When rhombohedral CoMnV2Sb2 (space group R3m) is calculated with r2SCAN meta-GGA, the polycrystalline shear modulus in the Voigt-Reuss-Hill approximation is 67.19 GPa, the isotropic Young's modulus in the Voigt–Reuss–Hill (VRH) scheme is 177.8 GPa, the elastic tensor component C11 is 250.9 GPa, the elastic tensor component C12 is 122.8 GPa and the elastic tensor component C13 is 127.5 GPa.

When hexagonal WZrS4 (space group P-6m2) is calculated with GFN1-xTB (tight binding) (remark: doubtful: it relaxed to a cell whose proportions differ from the given one's by over 8%), the polycrystalline shear modulus in the Voigt-Reuss-Hill approximation is 24.42 GPa, the isotropic Young's modulus in the Voigt–Reuss–Hill (VRH) scheme is 64.28 GPa, the elastic tensor component C11 is 148.7 GPa, the elastic tensor component C12 is 57.89 GPa and the elastic tensor component C13 is 18.47 GPa.

We ran DFT (PBE) on zinc-blende GaSb (space group F-43m) and found that its polycrystalline shear modulus in the Voigt-Reuss-Hill approximation is 29.14 GPa, its isotropic Young's modulus in the Voigt–Reuss–Hill (VRH) scheme is 71.63 GPa, its elastic tensor component C11 is 71.46 GPa, its elastic tensor component C12 is 30.37 GPa, its elastic tensor component C44 is 36.83 GPa and its Poisson's ratio (Voigt–Reuss–Hill average) is 0.229. Experiment gives GaSb (F-43m) a shear modulus of 34.2 GPa (isotropic average of measured elastic constants), a Young's modulus of 76 GPa (sphalerite), a C11 of 88.4 GPa (cubic, single crystal), a C12 of 40.23 GPa (cubic), a C44 of 43.2 GPa (ZnS type, single crystal, adiabatic) and a Poisson's ratio of 0.3 (sphalerite).

When trigonal Zn5Co5CdCa (space group P3m1) is calculated with MACE-MPA-0 (machine-learned potential), the polycrystalline shear modulus in the Voigt-Reuss-Hill approximation is 39.79 GPa, the isotropic Young's modulus in the Voigt–Reuss–Hill (VRH) scheme is 104.1 GPa, the elastic tensor component C11 is 138.8 GPa, the elastic tensor component C12 is 62.96 GPa, the elastic tensor component C13 is 61.15 GPa and the elastic tensor component C33 is 169.7 GPa.

When BaSrTa2O6 (space group P4/mmm) is calculated with SevenNet-l3i5 (machine-learned potential), the polycrystalline shear modulus in the Voigt-Reuss-Hill approximation is 68.97 GPa, the isotropic Young's modulus in the Voigt–Reuss–Hill (VRH) scheme is 183.7 GPa, the elastic tensor component C11 is 344.0 GPa, the elastic tensor component C12 is 102.5 GPa, the elastic tensor component C13 is 99.85 GPa and the elastic tensor component C33 is 345.5 GPa.

We ran RPBE on antiperovskite InSc3C (space group Pm-3m) and found that its polycrystalline shear modulus in the Voigt-Reuss-Hill approximation is 79.07 GPa, its isotropic Young's modulus in the Voigt–Reuss–Hill (VRH) scheme is 184.4 GPa, its elastic tensor component C11 is 196.3 GPa, its elastic tensor component C12 is 39.90 GPa, its elastic tensor component C44 is 79.68 GPa and its Poisson's ratio (Voigt–Reuss–Hill average) is 0.166.

We ran PET-OMat-S (machine-learned potential) on zincblende SnC and found that its polycrystalline shear modulus in the Voigt-Reuss-Hill approximation is 87.62 GPa, its isotropic Young's modulus in the Voigt–Reuss–Hill (VRH) scheme is 211.0 GPa, its elastic tensor component C11 is 198.2 GPa, its elastic tensor component C12 is 78.98 GPa, its elastic tensor component C44 is 113.4 GPa and its Poisson's ratio (Voigt–Reuss–Hill average) is 0.204.

When trigonal MgHfCs2Br6 (space group P-3m1) is calculated with PET-OMat-S (machine-learned potential), the polycrystalline shear modulus in the Voigt-Reuss-Hill approximation is 3.59 GPa, the isotropic Young's modulus in the Voigt–Reuss–Hill (VRH) scheme is 9.81 GPa, the elastic tensor component C11 is 15.15 GPa, the elastic tensor component C12 is 7.80 GPa, the elastic tensor component C13 is 8.98 GPa and the elastic tensor component C33 is 39.05 GPa.

We ran EAM (force field) on PtAg3 (space group Pm-3m) and found that its polycrystalline shear modulus in the Voigt-Reuss-Hill approximation is 44.22 GPa, its isotropic Young's modulus in the Voigt–Reuss–Hill (VRH) scheme is 120.1 GPa, its elastic tensor component C11 is 174.9 GPa, its elastic tensor component C12 is 124.5 GPa, its elastic tensor component C44 is 64.35 GPa and its Poisson's ratio (Voigt–Reuss–Hill average) is 0.358.

We ran SevenNet-l3i5 (machine-learned potential) on orthorhombic PbTiBa2O6 (space group Amm2) and found that its polycrystalline shear modulus in the Voigt-Reuss-Hill approximation is 57.53 GPa, its isotropic Young's modulus in the Voigt–Reuss–Hill (VRH) scheme is 142.3 GPa, its Poisson's ratio (Voigt–Reuss–Hill average) is 0.237, its isotropic aggregate VP is 4.952 km/s, its vt (polycrystal) is 2.907 km/s and its Debye temperature from elastic constants is 386.8 K.

We ran DFT (PBE) on LiZnP (space group F-43m) and found that its polycrystalline shear modulus in the Voigt-Reuss-Hill approximation is 50.75 GPa, its isotropic Young's modulus in the Voigt–Reuss–Hill (VRH) scheme is 120.6 GPa, its elastic tensor component C11 is 126.0 GPa, its elastic tensor component C12 is 33.74 GPa and its elastic tensor component C44 is 54.09 GPa.

We ran MACE-MPA-0 (machine-learned potential) on monoclinic In2GeSiO7 (space group Cm) and found that its polycrystalline shear modulus in the Voigt-Reuss-Hill approximation is 51.87 GPa, its isotropic Young's modulus in the Voigt–Reuss–Hill (VRH) scheme is 137.2 GPa, its Poisson's ratio (Voigt–Reuss–Hill average) is 0.323, its isotropic aggregate VP is 6.202 km/s, its vt (polycrystal) is 3.172 km/s and its Debye temperature from elastic constants is 450.5 K.